Compound, Symmetry, Case, Method, Remark, Result, experiment
PbGe3C2, P3m1, "(11-20) biaxial strain, ε_∥ = -2.25%, ε_⊥ = 0", HSE06, -, density of states within about 0.2 eV of the Fermi level 0.081 states/eV per atom, -
SnHg3S4, P-43m, -, PBEsol, -, volume 27 Å³ per atom, -
Ga7N5P2, R3m, -, AM05, -, density of states within about 0.4 eV of the Fermi level 0.062 states/eV per atom, -
La3Au3Bi4, I-43d, at 2 GPa, HSE06, -, theoretical band gap 0.8 eV, -
Ir3Rh3Pt2Al8, Fmm2, "ordered, space group Fmm2, 57% unlike pairs", r²SCAN+SOC, doubtful: it includes the strain energy of another functional's geometry, formation energy -1.0 eV per atom, -
LiEuBi, P63/mmc, -, PET-OMat-S (machine-learned potential), -, volume 28 Å³ per atom, -
UFe2P2, P4/nmm, +0.5% biaxial strain in the (001) plane, PBEsol+SOC, -, "density of states within about 0.2 eV of the Fermi level 1.231 states/eV per atom; largest spin moment on one atom 0.093 μB; largest orbital moment on one atom, in size 0.116 μB", -
TaPd2Cu, P4/mmm, -, mBEEF, -, formation energy -0.3 eV per atom, -
Cr3Mg4Al4, Cm, -, BEEF-vdW, -, magnetic moment 1.0 μB per atom, -
Ta3C2, Cmcm, -, LDA, -, density of states within about 0.2 eV of the Fermi level 0.383 states/eV per atom, -
In2Sn7, P-31m, +0.5% biaxial strain in the (0001) plane, r²SCAN, doubtful, energy relative to the unstrained cell 0.636 meV/atom, -
ordered ZnSe0.125Te0.875, Pmm2, [100]–[001] shear strain: +2.4%, PBEsol, doubtful, extinction coefficient at 589 nm 0.254; extinction coefficient at 193 nm 2.503, -
ScV3CoO8, Cc, -, PBE+U, -, lattice constant a 5.945 Å; lattice constant b 10.39 Å; lattice constant c 9.627 Å; β of the conventional cell 90.60 °, -
CdZn2Bi2, P-3m1, -, r²SCAN, -, density of states within about 0.2 eV of the Fermi level 0.278 states/eV per atom, -
ScPtCuAl, F-43m, -, HSE12s, -, density of states within about 0.2 eV of the Fermi level 0.386 states/eV per atom; mean Fermi velocity 6.846 10⁵ m/s, -
bcc Nb, -, -, ADP (force field), -, volume 18 Å³ per atom, volume = 17.98 Å³/atom (diffraction)
TaV5Rh2, P-4m2, -, HSE06, "doubtful: the average over energy may be far from the value at the Fermi level itself, and can even change the other way", density of states within about 0.2 eV of the Fermi level 0.298 states/eV per atom, -
HfSiTe, P4/nmm, -, PBEsol, -, volume 21 Å³ per atom, volume = 21.84 Å³/atom (diffraction)
Ba3Sc2Bi4, C2/m, +0.75% biaxial strain in the (100) plane, r²SCAN, -, lattice constant a 15.77 Å; lattice constant b 4.990 Å; lattice constant c 10.89 Å; density 6.159 g/cm³; mean distance to the nearest neighbour 3.080 Å; shortest distance from Sc to its first shell of neighbours 2.809 Å, -
Y2Zr2Rh3, R-3m, (0001) in-plane biaxial strain of -1%, PBEsol, -, theoretical band gap 0.0 eV, -
TaCoRh6, P4/mmm, -, PBEsol, -, formation energy -0.2 eV per atom, -
MgPtGa, P-6m2, -, MACE-MPA-0 (machine-learned potential), -, formation energy -0.7 eV per atom, -
KGaOSe, Pmm2, -, SevenNet-0 (machine-learned potential), without LO-TO splitting, highest zone-center phonon 395 cm⁻¹, -
C14H10Br2, P21/c, at 1 GPa, HSE06+D3, -, lattice constant a 5.509 Å; lattice constant b 16.38 Å; lattice constant c 6.988 Å; density 2.024 g/cm³; mean distance to the nearest neighbour 1.188 Å; shortest distance from Br to its first shell of neighbours 1.900 Å, -
Ag3Rh3Cu6Al4, Cm, -, vdW-DF2, doubtful: it includes the strain energy of another functional's geometry, formation energy -0.2 eV per atom, -
MnNi5, P-62m, (0001) in-plane biaxial strain of -2.25%, r²SCAN, doubtful, "energy relative to the unstrained cell 14.96 meV/atom; mean in-plane stress, positive in tension -10.25 GPa", -
LaMnSiN, P4/nmm, "collinear AFM, moments changing sign from one (001) plane to the next", PBEsol, -, density of states within about 0.4 eV of the Fermi level 0.450 states/eV per atom; largest spin moment on one atom 1.532 μB; energy relative to the ferromagnetic start -5.75 meV per Mn atom, -
Ti6C, P-31m, -, LDA, -, volume 15 Å³ per atom, -
Cu5PtNi2, I4/mmm, -, rev-vdW-DF2, -, formation energy 0.0 eV per atom, -
ordered Mg0.5Hg0.5S0.25Se0.75, R3m, +0.75% uniaxial strain parallel to [1-100], PET-OMAD-S (machine-learned potential), -, volume 27 Å³ per atom, -
TaW8, I4/mmm, -, PBEsol, -, volume 16 Å³ per atom, -
NaLi2Rh3Se6, R-3, -, PBEsol, -, theoretical band gap 0.5 eV, -